Pd₄AgGaP (space group No. 123)
functional: hybrid DFT (HSE06)
calculated band gap: 0.00 eV

CsIn₄I₅ (space group No. 87)
functional: DFT (LDA)
calculated band gap: 1.83 eV

B₅P₄Sb (space group No. 44)
functional: hybrid DFT (HSE06)
calculated band gap: 1.17 eV

Y₃PSe₂ (space group No. 12)
functional: hybrid DFT (HSE06)
calculated band gap: 0.00 eV

ordered Cs₀.₅Rb₀.₅Te (space group No. 26), -2% biaxial strain in the (001) plane
functional: DD-r2SCANH
calculated band gap: 2.24 eV

α-PtO₂ (space group No. 186), -2% biaxial strain in the (0001) plane
functional: B3LYP
calculated band gap: 3.47 eV
lab value: PtO2 (P-3m1): band gap 1.3 eV (film, optical)

AuSn₂ (space group No. 140)
functional: DFT (LDA)
calculated band gap: 0.00 eV
lab value: AuSn2 (Pbca): band gap 0 eV (a metal, no gap)

Sr₃PbS₄ (space group No. 221)
functional: LDA (VWN)
calculated band gap: 1.34 eV

SbAsN₂O₂ (space group No. 1)
functional: PBE0
calculated band gap: 4.01 eV

Ir₄As₄Se₃S (space group No. 146)
functional: mBJ
calculated band gap: 1.84 eV

InYO₂ (space group No. 194), on the lattice of InBiO2
functional: hybrid DFT (HSE06)
calculated band gap: 0.00 eV

ScZr2Si (space group I-4m2), on the lattice of ScZr2Al
functional: DFT-PBEsol
calculated band gap: 0.00 eV